How well do first-principles methods describe CaCrF5 (C2/c)?

### Curie-Weiss temperature
| source | value | notes |
|---|---|---|
| r2SCAN+U | -6.6 K | calculated |
| expt. | -28 K | powder, magnetic susceptibility |

### Volume
| source | value | notes |
|---|---|---|
| r2SCAN | 14.1 Å³/atom | calculated |
| r2SCAN+rVV10 | 13.94 Å³/atom | calculated |
| PBE+U | 14.82 Å³/atom | calculated |
| r2SCAN+U | 14.13 Å³/atom | calculated |
| PBEsol | 13.98 Å³/atom | calculated |
| r2SCANh | 14.04 Å³/atom | calculated |
| SevenNet-0+D3(BJ) (machine-learned potential) | 14.64 Å³/atom | calculated |
| PBE | 14.61 Å³/atom | calculated |
| HSE06 | 14.34 Å³/atom | calculated |
| r2SCAN+U+rVV10 | 13.97 Å³/atom | calculated |
| expt. | 14.11 Å³/atom | diffraction |